Q: What does r²SCAN+U give for AgCuO2 [C2]?
A: The volume is 13 Å³/atom.
As measured, AgCuO2 (R-3m) has a volume of 12.39 Å³/atom (diffraction).

Q: What does r²SCAN give for gadolinium dodecaboride [Fm-3m]?
A: The states at the Fermi level per eV per atom of its element (Gd 5d) is 0.21, the states at the Fermi level per eV per atom of its element (Gd 4f) is 0.045 and the states at the Fermi level per eV per atom of its element (B 2p) is 0.060.

Q: What does r²SCAN give for CaGa2Al2 [I4/mmm]?
A: The reflectance (450 nm) is 57 %, the reflectance (550 nm) is 61 %, the reflectance (633 nm) is 53 % and the reflectance (650 nm) is 51 %.

Task: estimate the r²SCAN result for La2Pd3AgAl4 [P-4m2].
Answer: plasma frequency 4.30 eV, rms Fermi velocity 4.45 ×10⁵ m/s, resistivity times mean free path 12.5 ×10⁻¹⁶ Ω m², lowest plasma frequency 3.09 eV, highest plasma frequency 4.79 eV and resistivity times mean free path along best axis 9.86 ×10⁻¹⁶ Ω m²

Q: What does r²SCAN give for Y2Mg [Cmcm]?
A: The mean Bader charge (Mg) is -1.04 e.

Task: estimate the r²SCAN result for Co5Pt [Cmmm].
Answer: site moments (Pt) 0.37 μB

Task: estimate the r²SCAN result for ScZr2Ni [Cmcm].
Answer: states at the Fermi level per eV per atom of its element (Sc 3d) 0.79, states at the Fermi level per eV per atom of its element (Zr 4d) 0.96 and states at the Fermi level per eV per atom of its element (Ni 3d) 0.38

Task: estimate the r²SCAN result for Zr2TiPd4P4 [Pm].
Answer: plasma frequency 0.95 eV, rms Fermi velocity 2.14 ×10⁵ m/s, resistivity times mean free path 129 ×10⁻¹⁶ Ω m², lowest plasma frequency 0.74 eV, highest plasma frequency 1.14 eV and resistivity times mean free path along best axis 104 ×10⁻¹⁶ Ω m²

Task: estimate the r²SCAN+U result for Fe5O4F8 [Cmmm].
Answer: other spins edge below the valence band top 0.06 eV and other spins edge above the conduction band bottom 1.30 eV

Task: estimate the r²SCAN+rVV10 result for C12H9ClN2O [P-1].
Answer: mean Bader charge (C) 0.25 e, mean Bader charge (H) 0.13 e, mean Bader charge (O) -1.23 e, mean Bader charge (N) -1.32 e and mean Bader charge (Cl) -0.28 e

Task: estimate the r²SCAN+rVV10 shifted to the HSE06 gap result for C12H14ClN5O2S [P-1].
Answer: onset of direct absorption at 1 per μm 4.56 eV, theoretical onset above band gap 0.10 eV, onset of direct absorption at 10 per μm 4.85 eV, direct absorption at 589 nm 0.00 per μm and efficiency of an ideal solar cell 0.5 μm thick by direct absorption 0.0 %

Q: What does r²SCAN give for TiNbSnB [P-6m2]?
A: The mean Bader basin volume (Ti) is 10.4 Å³, the mean Bader basin volume (Nb) is 14.7 Å³, the mean Bader basin volume (Sn) is 25.5 Å³ and the mean Bader basin volume (B) is 13.9 Å³.

Q: What does r²SCAN give for Ni2Pd3Pt3 [Pmmm]?
A: The volume is 14 Å³/atom.

Task: estimate the r²SCAN result for Rb2O2H2SeCl4 [Cmc21].
Answer: theoretical band gap 3.1 eV

Task: estimate the r²SCAN result for MgNi3B2 [P6422].
Answer: states at the Fermi level per eV per atom of its element (Ni 3d) 0.29 and states at the Fermi level per eV per atom of its element (B 2p) 0.12

Q: What does r²SCAN give for Ca4Ag2N [I41/amd]?
A: The volume is 24 Å³/atom.